Calculated properties

DFT (r2SCAN) gives SrCu (space group P6_3/mmc, no. 194) an intrinsic (phonon-limited) resistivity along the easy transport direction at 300 K of 11.55 μΩ·cm.
hybrid DFT (HSE06) gives ilmenite-type MgSnO3 (space group R-3) a formation energy per atom of -2.13 eV atom⁻¹.
DFT (r2SCAN) gives CaCu5 (space group P6/mmm, no. 191) a line resistivity at 8 nm linewidth and 300 K (square cross-section, r2SCAN with any spin-orbit coupling correction) of 10.2 μΩ·cm, an electron mean free time in the Drude model at 300 K of 19.9 fs, a phonon contribution to the resistivity at 77 K from Ziman's formula with the r2SCAN functional and any spin-orbit coupling (SOC) correction of 0.95 μΩ·cm, a ħω_p (r²SCAN) of 6.54 eV, a relative increase in electron-phonon resistivity with temperature at 300 K in r²SCAN (spin-orbit correction included, if any) of 0.359 % per K and a ρ_max/ρ_min over directions (r2SCAN, SOC-corrected where applicable) of 1.96.
r2SCAN0 predicts that Ca3MgO4 (space group Cmmm, no. 65) (remark: without LO-TO splitting) has a highest-frequency Γ mode without LO–TO splitting of 554 cm^-1.
r2SCAN+rVV10 predicts that CuHg2AlTe4 (space group I-42m, no. 121) (temperature: 300, grain: 50) has a κL,c(300 K) from DFT (r2SCAN) + phonon BTE of 0.95 W/(m K) and a κ_lat of a polycrystal with 50 nm grains normalised to the single-crystal value (vdW-corrected r2SCAN, T = 300 K) of 60 %.
DFT (r2SCAN) gives a (101) slab of SrNdAlO4 (space group I4mm, no. 107) a surface energy of 1.56 J m⁻².
DFT (r2SCAN) predicts that cubic antiperovskite Ca3AuN has a crystallographic density Dx of 4.96 g/cm³, an E_hull (compound itself excluded from the hull) of 34 meV/atom, a crystal binding energy relative to isolated atoms of 3.74 eV atom⁻¹ and a DOS at the Fermi level of 0.49 per eV per atom.
DFT (r2SCAN) predicts that the (010) surface of SrTi2O5 (space group Cmcm) has a valence band maximum below the vacuum level of 6.13 eV.
DFT (r2SCAN) gives Sc5ZrN4 (space group C2/m, no. 12) a V/N of 14.1 Å³ per atom.
DFT (r2SCAN) predicts that AlSb(BO3)2 (space group R-3, no. 148) has a static k value of 25.1.
DFT (r2SCAN) predicts that Co2MnAl (space group Fm-3m, no. 225) has a crystallographic density Dx of 7.31 g/cm³, an E_hull (compound itself excluded from the hull) of 8 meV/atom, a crystal binding energy relative to isolated atoms of 4.42 eV atom⁻¹ and a DOS at the Fermi level of 0.41 per eV per atom.
PBEsol, with HSE06's band energies predicts that CuPt-ordered Ga0.5Al0.5As has a hole transport relaxation time τh of 76 fs, a hole mobility parallel to the c axis of a uniaxial crystal of 220 cm²/(V s), a mobility of holes along the most favourable axis, computed using full matrix elements of 300 cm²/(V s), a p-type Seebeck coefficient magnitude predicted by that model for 10¹⁸ carriers/cm³ of 400 uV/K, a hole DOS effective mass from the HSE06 band structure of 0.61 m_0 and a basal-plane electron mobility (tetragonal, trigonal or hexagonal crystal) of 5300 cm²/(V s).
r2SCAN's bands fitted to HSE06's (with spin-orbit coupling) predicts that wurtzite zinc sulfide (space group P6_3mc, no. 186) has a SOC-included HSE06 gap of the input bands of 3.47 eV.
DFT (r2SCAN) predicts that the (110) surface of Y4ThN5 (space group I4/mmm) has a surface energy of 1.08 J m⁻².
r2SCAN+U gives Gd3CuO6 (space group R-3, no. 148) (temperature: 300) (remark: without scattering by spins) a maximum directional κL at 300 K from the r2SCAN+U phonon Boltzmann transport equation of 6.60 W/(m K), an average κL at 300 K without isotope scattering (r2SCAN+U, phonon BTE) of 6.06 W/(m K), a BTE-calculated LTC along the a axis at 300 K using r2SCAN+U of 6.60 W/(m K), a r2SCAN+U phonon thermal conductivity in the b direction at 300 K from the Boltzmann transport equation of 6.60 W/(m K) and a c-axis lattice thermal conductivity at 300 K from the Boltzmann transport equation with r2SCAN+U of 4.87 W/(m K).
DFT (r2SCAN) gives zinc-blende ZnSe a crystallographic density Dx of 5.27 g/cm³, an E_hull (compound itself excluded from the hull) of -527 meV/atom and a crystal binding energy relative to isolated atoms of 2.85 eV atom⁻¹. As measured, it has a density of 5.26 g/cm³ (theoretical density) and a cohesive energy of 2.58 eV per atom (heats of formation).
r2SCAN+rVV10 gives Tb6CoTe2 (space group Pmc2_1, no. 26) a formation energy per atom of -0.77 eV atom⁻¹.
DFT (r2SCAN) predicts that CaLaC (space group R3m, no. 160) (spin-orbit: if heavy) has a line resistivity at 8 nm linewidth and 300 K (square cross-section, r2SCAN with any spin-orbit coupling correction) of 34.9 μΩ·cm.
DFT (r2SCAN) predicts that YNiGe2 (space group Cmcm) has a V/N of 17.6 Å³ per atom.
DFT (r2SCAN) predicts that ordered Cd0.5Zn0.5Se (space group P-4m2, no. 115) has a mean longitudinal optical phonon energy ħω_LO of 27 meV, a high-frequency dielectric constant ε∞ used in the polaron model of 6.52 and a zero-frequency permittivity ε(0) used in polaron modelling of 10.0.
DFT (r2SCAN) gives a (10-10) slab of Ca3Al3TaSi2O14 (CTAS) (space group P321, no. 150) a valence band maximum below the vacuum level of 6.68 eV.
the bands' velocities (r2SCAN, with PBEsol's spin-orbit correction) gives Hf3ZnO (space group Cmcm) a ħω_p (r²SCAN) of 3.73 eV.
r2SCAN's bands fitted to HSE06's (with spin-orbit coupling) predicts that perovskite CaZrS3 (space group Pnma) has a SOC-included HSE06 gap of the input bands of 1.99 eV.
r2SCAN+rVV10 predicts that CaV2O6 (calcium metavanadate) (space group C2/m, no. 12) has a bulk modulus B0 of 37 GPa. As measured, it has a bulk modulus of 49.1 GPa (powder, high-pressure synchrotron X-ray diffraction).